[DFT (LDA)] Sc₅BiTe₄ in #71, neutral Sc vacancy defect (Vac_{Sc}) (site 3 of 3), 30-atom simulation cell, with respect to the elemental phases (remark: doubtful: it includes the strain energy of another functional's geometry): E_form = 0.4 eV
[DFT-PBEsol] Zr₂BN in #63, (001) surface, film thickness 9.5 Å: calculated bandgap energy = 0.0 eV
[MACE-MPA-0 (machine-learned potential)] AuAlSeS in #8: formation energy from the elements = -0.6 eV atom⁻¹
[hybrid DFT (HSE06)] Zr₄Ag in #139, neutral Zr-on-Ag antisite (Zr_{Ag}), 25-atom simulation cell: electronic DOS in a window of about ±0.4 eV centered on the Fermi energy = 0.960 states/eV per atom
[hybrid DFT (HSE06)] NH₄At in #215, (110) surface, film thickness 15.4 Å: slab thickness between the outermost nuclei = 13.91 Å, shortest nearest-neighbor distance = 1.016 Å
[DFT (r2SCAN)] Rh3Ti in Pmmn: V/N = 14 Å^3/atom; vs observed: Rh3Ti (Pm-3m): volume = 13.96 Å³/atom (diffraction)
[PBEsol+D3] ZnSe in C222: V/N = 20 Å^3/atom; vs observed: ZnSe (F-43m): volume = 22.55 Å³/atom (diffraction)
[DFT (r2SCAN)] HgSnBi₂, (112̄0) slab, approx. thickness: 9 Å, orientation: {110} (parent cubic basis), substitution: Zn for outermost Hg: E_vac − E_F = 4.4 eV
[PET-OMat-S (machine-learned potential)] AgZnGa in #156, (112̄0) surface, film thickness 5.8 Å: surface energy γ = 0.6 J/m2
[DFT-PBEsol] Ni₂CuAl₂ in #160, neutral Ni-on-Cu antisite (Ni_{Cu}), 35-atom simulation cell, with respect to the elemental phases: E_form = -0.2 eV
[HSE12s] TaNb₁₄Mo in #123, neutral Nb vacancy defect (Vac_{Nb}) (site 4 of 5), 32-atom simulation cell: electronic DOS in a window of about ±0.4 eV centered on the Fermi energy = 1.048 states/eV per atom
[DFT (r2SCAN)] RbMgBiCl₆ in #149, neutral Ar interstitial (Arᵢ), 27-atom simulation cell: calculated max. energy gap near E_F = 4.181 eV, calculated HOMO-LUMO energy gap ΔE_HL = 4.181 eV
[BLYP] Ir₂AuTe₄ in #227, I-for-Te substitution (I_{Te}), site fraction 1/32: electronic DOS in a window of about ±0.4 eV centered on the Fermi energy = 0.375 states/eV per atom
[DFT (LDA)] Al₂CS in #115, P-for-C substitution (P_{C}), site fraction 1/8 (remark: doubtful: it includes the strain energy of another functional's geometry): substitution energy E_sub = -0.9 eV
[hybrid DFT (HSE06)] Ti₄CrCN₄ in #166: maximum local spin moment = 2.472 μB
[AM05] Sn₃P₄ in #166, (112̄0) surface, film thickness 10.2 Å: electronic DOS in a window of about ±0.2 eV centered on the Fermi energy = 0.317 states/eV per atom
[DFT (r2SCAN)] Mg₃PtPd₂ in #123, Li-for-Pd substitution (Li_{Pd}), with 12.5% lithium: electronic DOS in a window of about ±0.4 eV centered on the Fermi energy = 0.299 states/eV per atom
[PET-MAD-S 1.6 (machine-learned potential)] Hf₃Rh₂CuGaAl₂ in #8, Ge-for-Al substitution (Ge_{Al}), site fraction 1/6: substitution energy E_sub = 0.2 eV
[DFT-PBEsol] TaCuZn₂ in #123, (110) surface, film thickness 7.9 Å: E_vac − E_F = 4.4 eV
[r2SCAN+D3(BJ)] BiSbAs2 in R3m: lattice parameter a = 4.013 Å, lattice parameter c = 24.16 Å
[DFT (r2SCAN)] SrAuZn₃ in #107: electronic DOS in a window of about ±0.4 eV centered on the Fermi energy = 0.469 states/eV per atom
[PBE0-1/3] Mg₂Pb₄S₅Se in #25, Te-for-S substitution (Te_{S}) (site 3 of 5), site fraction 1/20: calculated max. energy gap near E_F = 2.200 eV, calculated HOMO-LUMO energy gap ΔE_HL = 2.200 eV
[hybrid DFT (HSE06)] MgZn₃O₄ in #12, (100) surface, film thickness 11.0 Å: calculated minimum direct band gap = 3.308 eV; vs observed: Mg0.25Zn0.75O (alloy, wurtzite, P63mc): band gap = 3.8 eV (film, 300 K, optical absorption)
[r2SCAN+SOC] CuPtSb in #216, (110) surface, film thickness 6.4 Å: electronic DOS in a window of about ±0.2 eV centered on the Fermi energy = 0.383 states/eV per atom